Simulation summary

Calculations on a substitutional Se impurity at the O site (site 4 of 6) in Ta₂GeO₆ (Cc) (1/24 substitution) with HSE06 hybrid DFT yield a unit-cell parameter a of 17.29 Å, a cell length b of 4.962 Å, a c lattice constant of 5.645 Å, an average distance from the impurity site to the 3 nearest atoms of 2.469 Å and a ΔV_atom/V_atom of 5.976 %. Calculations on ScNi₈P₂ (C2/m) with r2SCAN meta-GGA yield a unit-cell parameter a of 10.53 Å, a cell length b of 3.599 Å, a c lattice constant of 8.364 Å, a mass per unit volume of 7.506 g/cm^3, an average nearest-neighbor distance of 2.211 Å and a lattice parameter β (conventional cell) of 126.4 deg. Calculations on a substitutional P impurity at the S site (site 1 of 6) in WVS₃Se (P3m1) (1/18 substitution) with r2SCAN+D3(BJ) yield a unit-cell parameter a of 3.212 Å, a c lattice constant of 24.54 Å, an average distance from the impurity site to the 3 nearest atoms of 2.399 Å and a ΔV_atom/V_atom of -0.233 %. Calculations on Sb substituting for Mg (site 2 of 3) in Mg3CdZn4S8 (Cm) (1 in 6) with r2SCAN meta-GGA yield a unit-cell parameter a of 26.94 Å, a cell length b of 3.915 Å, a c lattice constant of 6.828 Å, an average distance from the impurity site to the 4 nearest atoms of 2.746 Å and a ΔV_atom/V_atom of 1.918 %. As measured, LiLa2RuO6 (P21/c) has a = 5.556, b = 5.598 Å (powder, 300 K, neutron diffraction, on the paper's own axes). With r2SCAN meta-GGA, we obtain for LiLa₂RuO₆ (P2₁/c) (remark: not the ground state) a unit-cell parameter a of 5.548 Å, a cell length b of 5.648 Å and a c lattice constant of 9.599 Å. With r2SCAN meta-GGA, we obtain for Ta substituting for Hf (15-fold site) in Hf5Ge3 (P63/mcm) (1 in 20) a unit-cell parameter a of 7.950 Å, a c lattice constant of 5.521 Å, an average distance from the impurity site to the 15 nearest atoms of 3.182 Å and a ΔV_atom/V_atom of -0.661 %. With r2SCAN meta-GGA, we obtain for In₄N₂PAs (P3m1) a unit-cell parameter a of 3.876 Å and a c lattice constant of 12.82 Å. With r2SCAN meta-GGA, we obtain for Na2CdBr4 (Cmmm) a unit-cell parameter a of 8.452 Å, a cell length b of 11.84 Å and a c lattice constant of 4.103 Å. With r2SCAN meta-GGA, we obtain for MnFeAl12 (Amm2) a unit-cell parameter a of 8.689 Å, a cell length b of 7.438 Å and a c lattice constant of 6.407 Å. Calculations on a substitutional Te impurity at the S site (site 2 of 4) in MgZn₃S₂Se₂ (P3m1) (1/12 substitution) with r2SCAN meta-GGA yield a unit-cell parameter a of 3.975 Å, a c lattice constant of 26.04 Å, an average distance from the impurity site to the 4 nearest atoms of 2.602 Å and a ΔV_atom/V_atom of 1.620 %. Calculations on a substitutional Al impurity at the Ge site (site 4 of 5) in Ge₅Si₂C (Pm) (doped with 10% aluminum) with r2SCAN meta-GGA yield a unit-cell parameter a of 6.507 Å, a cell length b of 3.762 Å, a c lattice constant of 6.682 Å, an average distance from the impurity site to the 4 nearest atoms of 2.407 Å and a ΔV_atom/V_atom of 0.407 %. Calculations on AgCuGa₄ (P4/mmm) with r2SCAN meta-GGA yield a unit-cell parameter a of 4.077 Å, a c lattice constant of 6.299 Å, a mass per unit volume of 7.141 g/cm^3, an average nearest-neighbor distance of 2.515 Å and a minimum distance between any two atoms of 2.482 Å.